DFT-PBEsol gives fluorite-type PtSn2 (Fm-3m) a volume of 23.3 Å³/atom. As measured, it has a volume of 22.25 Å³/atom (diffraction).